Q: What does MVS give for BeCuGaSe3 (Cm, No. 8) (remark: doubtful)?
A: The effective mass of electrons is 0.33 m_e.

Q: What does r²SCAN give for Ta4SbAs7 (P1)?
A: The cell volume per atom is 18.7 A^3/atom.

Q: What does GGA-PBEsol give for TiSiC2 (P-4m2, No. 115)?
A: The hole effective mass (harmonic mean over directions) is 1.182 m_e, the arithmetic mean of the Voigt and Reuss shear moduli is 57.23 GPa, the E_VRH is 156.0 GPa, the stiffness matrix element C11 is 357.8 GPa and the stiffness matrix element C12 is 67.41 GPa.

Q: What does PET-OMat-S (machine-learned potential) give for Ru2CuPtO8 (Immm, No. 71)?
A: The cell volume per atom is 10.7 A^3/atom.

Task: estimate the BEEF-vdW result for MgAuZn2 (I4/mmm, No. 139).
Answer: cell volume per atom 16.9 A^3/atom

Task: estimate the rVV10 result for Sn2S3 (R-3m).
Answer: wavenumber of the lowest-lying optical phonon at the Brillouin zone centre (negative if imaginary) 25.70 1/cm

Task: estimate the PET-OMAD-S (machine-learned potential) result for Ti2GaGe3 (Amm2) (+2.4% biaxial strain in the (001) plane).
Answer: wavenumber of the lowest-lying optical phonon at the Brillouin zone centre (negative if imaginary) 89.20 1/cm

Task: estimate the LAK result for Ru2TiCN2 (I4/mmm, No. 139) (remark: doubtful: it includes the strain energy of another functional's geometry).
Answer: E_form 0.04 eV/atom

Task: estimate the HISS result for Ag2PbGeCl6 (R3).
Answer: stiffness matrix element C13 8.45 GPa, stiffness matrix element C33 13.90 GPa, stiffness matrix element C44 3.83 GPa, Poisson's ratio from the Hill-averaged bulk and shear moduli 0.363, polycrystalline longitudinal sound velocity 2.089 km s⁻¹ and vt (polycrystal) 0.969 km s⁻¹

Task: estimate the PET-OMat-S (machine-learned potential) result for LiCeS2 (R-3m, No. 166).
Answer: maximum phonon frequency at Γ (simulation cell) 255.5 1/cm

Q: What does GGA-PBEsol give for orthorhombic zirconium molybdate (+2% strain along [001], no Poisson relaxation)?
A: The energy difference ΔE with respect to the unstrained lattice is 2.362 meV atom⁻¹ and the stress along the uniaxial loading direction (positive for tension) is 1.958 GPa.

Experimentally, unstrained AgAlSe2 (I-42d) has a band gap of 2.55 eV.
Task: estimate the DD-RSH-CAM result for chalcopyrite AgAlSe2 (I-42d) (+2% uniaxial strain along [100], other dimensions held).
Answer: theoretical band-gap energy 2.76 eV